First-principles data

According to r²SCAN, a (0001)-oriented Tl6TeO6 surface [R-3] (7.5 Å thick layer) has a theoretical smallest direct gap of 2.121 eV.

According to PBE+rVV10L, a (001)-oriented ZrGeO4 surface [I41/a] (7.9 Å thick layer) has a theoretical smallest direct gap of 3.889 eV.

At the PBE0@PBE level, a (0001)-oriented beta-Si3N4 surface [P63/m] (5.8 Å thick layer) shows a theoretical smallest direct gap of 4.463 eV. When bulk Si3N4 (c (cubic), Fd-3m) is measured, the band gap is 4.8 eV.

According to HSE06@PBE, AlInO3 [R3c] has a theoretical smallest direct gap of 3.806 eV.

According to HSEsol, the (11-20) surface of wurtzite InN [P63mc] (5.4 Å film) has a theoretical smallest direct gap of 1.185 eV. Measurements on bulk InN (P63mc) find a band gap of 0.7 eV (300 K, direct).

According to PBE+D3(BJ), a (010)-oriented La4S5O surface [Cm] (8.6 Å thick layer) has a theoretical smallest direct gap of 2.321 eV.

According to PBE0@PBE, the (100) surface of InGaAl2N4 [I-4] (9.0 Å film) has a theoretical smallest direct gap of 2.270 eV.

At the HSE06@PBE level, c-Si shows a theoretical smallest direct gap of 3.301 eV. Experimentally, Si (Fd-3m) has a smallest direct gap of 3.4 eV (298 K, at Γ).

According to HSE06, a (11-20)-oriented ordered Cd0.5Hg0.5S0.5Se0.5 surface [R3m] (6.5 Å thick layer) has a theoretical smallest direct gap of 1.987 eV.

According to PBE, a (11-20)-oriented SnPbGe2 surface [R3m] (4.5 Å thick layer) has a theoretical smallest direct gap of 0.810 eV.

At the r2SCAN+rVV10 level, a freestanding sheet of rhombohedral Sb2Se3 [R-3m] (2L) shows a theoretical smallest direct gap of 0.431 eV. Experiment gives bulk Sb2Se3 (orthorhombic, Pnma) a smallest direct gap of 1.17 eV (298 K).

At the HSE06@PBE level, the (0001) surface of Ga2Se3 [P6122] (6.4 Å film) shows a theoretical smallest direct gap of 2.802 eV. Experimentally, bulk Ga2Se3 (α, sphalerite, F-43m) has a smallest direct gap of 2.1 eV.

According to HSE06@PBE, HfZrO4 [I-4m2] has a theoretical smallest direct gap of 6.287 eV.

According to PBE+D3+U, a (10-10)-oriented wurtzite ZnO surface [P63mc] (8.4 Å thick layer) has a theoretical smallest direct gap of 1.540 eV. As measured, bulk ZnO (P63mc) has a band gap of 3.44 eV.

At the HSE06@PBE level, WMo2S6 [Cm] shows a theoretical smallest direct gap of 1.801 eV.

According to PBE0@PBE, a (100)-oriented BaCdAsF surface [P4/nmm] (6.6 Å thick layer) has a theoretical smallest direct gap of 2.032 eV.

According to PBE0@PBE, a (010)-oriented ordered Ga0.75Al0.25As surface [Cm] (7.9 Å thick layer) has a theoretical smallest direct gap of 2.990 eV. In experiments on Ga0.75Al0.25As (alloy, F-43m), the band gap is 1.81 eV (film, 300 K, direct, reflectivity).

According to HSE06@PBE, a (001)-oriented orthorhombic InS surface (7.9 Å thick layer) has a theoretical smallest direct gap of 2.042 eV. Experimentally, bulk InS (orthorhombic, Pnnm) has a smallest direct gap of 2.58 eV (single crystal, 10 K, optical absorption).

At the HSE06 level, cubic CeO2 shows a theoretical smallest direct gap of 3.745 eV. Measurements on it find a smallest direct gap of 3.37 eV (fluorite, powder, diffuse reflectance).

According to GLLB-SC, a freestanding sheet of ordered Hf0.5Zr0.5Se2 [C2/m] (3L) has a theoretical smallest direct gap of 0.928 eV.

According to BLYP+D3, ordered Ge0.5Si0.5C [R3m] has a theoretical smallest direct gap of 3.056 eV.

At the r²SCAN level, a freestanding sheet of ordered W0.5Mo0.5O3 [Pm] (2L) shows a theoretical smallest direct gap of 2.000 eV.

At the PBE0@PBE level, a (110) film of InAs (about 9 Å thick, with P for the outermost As) shows a theoretical smallest direct gap of 2.131 eV.

At the GLLB-SC level, Ga2AlP3 [P3m1] shows a theoretical smallest direct gap of 3.125 eV.

At the PBE level, Pt2GeCO2 [Pc] shows a theoretical smallest direct gap of 0.708 eV.

According to HSE06@PBE, a freestanding sheet of ordered Sn0.5Ge0.5Sb2Te4 [P2/m] (1L) has a theoretical smallest direct gap of 1.017 eV.

According to HSEsol, a (10-10)-oriented wurtzite CdSe surface (3.7 Å thick layer) has a theoretical smallest direct gap of 2.668 eV. As measured, bulk CdSe (hexagonal, P63mc) has a band gap of 1.7 eV.

At the r2SCAN+rVV10 level, ordered CuIn0.5Al0.5O2 [P-3m1] shows a theoretical smallest direct gap of 1.829 eV.

According to r²SCAN, a (10-10)-oriented KSnAs surface [P63mc] (7.1 Å thick layer) has a theoretical smallest direct gap of 0.746 eV.

According to PBEsol, a (110)-oriented zinc-blende SnC surface [F-43m] (H-capped slab of thickness 5.3 Å) has a theoretical smallest direct gap of 2.485 eV.

At the PBE0@PBE level, the (11-20) surface of CsLaNF [R3m] (3.9 Å film) shows a theoretical smallest direct gap of 2.512 eV.

According to LDA, Al2O3 [R-3] has a theoretical smallest direct gap of 5.743 eV. In the lab, Al2O3 (α, R-3c) shows a band gap of 8.8 eV (direct).